Calculated properties

ZrGeO4 [I-4m2, no. 119] (+3% biaxial strain parallel to (110), zero out-of-plane strain) was studied in HSE06@PBE, where its computed band gap equals 4.1 eV.
Hf2SnSiO8 [I-4m2, no. 119] (+2% biaxial strain parallel to (001), zero out-of-plane strain) was studied in LDA, where its computed band gap equals 3.2 eV.
Within HSE06@PBE, Hf2SnO6 [C2, no. 5] is found to have a computed band gap of 5.3 eV.
Ga3Al3As2PSb3 [P31m] (P31m order with 67% unlike pairs) was studied in PBEsol0, where its computed band gap equals 1.5 eV.
Within PBEsol, InTaCl8 [P2, no. 3] is found to have a computed band gap of 2.5 eV.
Within HSE06@PBE, CdZnSSe [P3m1] is found to have a computed band gap of 2.3 eV. Measurements on Cd0.5Zn0.5S0.5Se0.5 (wurtzite, P63mc) find a band gap of 2.43 eV (film, 300 K, optical transmission).
Within r2SCAN+rVV10, ZrTiO4 [I-4m2, no. 119] (uniaxial [110] strain of +2.4%) is found to have a computed band gap of 2.6 eV. In experiments on unstrained ZrTiO4 (alloy, Pbcn), the band gap is 3.65 eV (diffuse reflectance at room temperature).
Within HSE06@PBE, GeSi5N8 [Pm, no. 6] (biaxially strained by +0.8% in the (001) plane) is found to have a computed band gap of 5.5 eV.